Task: estimate the PBEsol result for tetragonal Hf2Ti3CN4 (I4mm, no. 107) (ε_biax = -2% in the (110) plane).
Answer: volume 10.1 Å3/atom

Q: What does PET-OMat-S (machine-learned potential) give for orthorhombic Y2TaCo2 (Immm, no. 71)?
A: The volume is 19.4 Å3/atom.

Task: estimate the r2SCAN result for orthorhombic PbNb6O16 (Amm2, no. 38).
Answer: volume 13.0 Å3/atom

Task: estimate the r2SCAN result for Sb2O5 (C2/c).
Answer: volume 11.5 Å3/atom
When it is measured, the volume is 11.37 Å³/atom (diffraction).

Task: estimate the MACE-MPA-0+D3(BJ) (machine-learned potential) result for willemite-II Si3N4 (I-43d) (+1.5% biaxial strain in the (001) plane).
Answer: volume 9.7 Å3/atom
Experimentally, unstrained Si3N4 (P63/m) has a volume of 10.40 Å³/atom (295 K, diffraction).

Task: estimate the LDA result for rhombohedral C4F6 (R-3m, no. 166) (pressurized to 1.5 GPa).
Answer: volume 10.8 Å3/atom

Task: estimate the r2SCAN result for orthorhombic Cd4SeTeS2 (Amm2, no. 38) (ε_biax = +0.8% in the (100) plane).
Answer: volume 28.8 Å3/atom

Task: estimate the MACE-MPA-0 (machine-learned potential) result for Ba4PtSeI2 (P2/m).
Answer: volume 40.8 Å3/atom

Task: estimate the PBEsol result for tetragonal TiW2Mn (P4/nmm, no. 129).
Answer: volume 14.3 Å3/atom

Task: estimate the r2SCAN+rVV10 result for C18H14O2Se2 (P-1).
Answer: volume 10.5 Å3/atom

Q: What does TM give for orthorhombic In2Ga3AlAs6 (C222, no. 21) (ε_biax = +1.5% in the (001) plane)?
A: The volume is 24.6 Å3/atom.

Q: What does PBEsol give for monoclinic Ag4AlGa3Se8 (C2, no. 5)?
A: The volume is 24.2 Å3/atom.

Task: estimate the PBEsol result for trigonal Zr2N2Te (P-3m1, no. 164).
Answer: volume 16.3 Å3/atom

Task: estimate the vdW-DF3-opt2 result for tetragonal Cs2CdTiO4 (I-4, no. 82).
Answer: volume 20.0 Å3/atom

Task: estimate the rVV10 result for monoclinic C4H5ClN2O4 (P2_1/c, no. 14) (pressurized to 3 GPa).
Answer: volume 9.0 Å3/atom
In the lab, C4H5ClN2O4 (P21/c) at ambient pressure shows a volume of 10.63 Å³/atom (294 K, diffraction).

Q: What does rVV10 give for monoclinic C28H16N2 (C2/c, no. 15) (pressurized to 1.5 GPa)?
A: The volume is 9.2 Å3/atom.
As measured, C28H16N2 (C2/c) at ambient pressure has a volume of 10.38 Å³/atom (190 K, diffraction).

Task: estimate the LDA result for L12 FePd3 (pressurized to 2.5 GPa).
Answer: volume 13.5 Å3/atom

Task: estimate the PBEsol result for monoclinic Mn3Fe3PdNi (C2/m, no. 12).
Answer: volume 11.9 Å3/atom

Task: estimate the r2SCAN result for rhombohedral BaScB2O6 (R-3, no. 148) (+2% [1-100] uniaxial strain).
Answer: volume 13.2 Å3/atom

Task: estimate the rigid-ion Morse (force field) result for alpha-quartz GeO2 (P3121).
Answer: volume 16.6 Å3/atom
In the lab, it shows a volume of 13.53 Å³/atom (diffraction).

Task: estimate the r2SCAN result for orthorhombic Nb5Ni (Cmmm, no. 65) (+1% [001] uniaxial strain).
Answer: volume 16.8 Å3/atom
In the lab, unstrained Nb5Ni (Fd-3m) shows a volume of 16.44 Å³/atom (diffraction).

Q: What does HISS give for tetragonal ZrNbMo2Cr4C4 (I4mm, no. 107) (pressurized to 5 GPa)?
A: The volume is 11.0 Å3/atom.

Q: What does r2SCAN+D3(BJ) give for ScTaS4 (P2/m)?
A: The volume is 21.1 Å3/atom.

Q: What does optB88-vdW give for tetragonal Au (I4/mmm, no. 139)?
A: The volume is 18.2 Å3/atom.
In the lab, Au (Fm-3m) shows a volume of 16.88 Å³/atom (293 K, diffraction).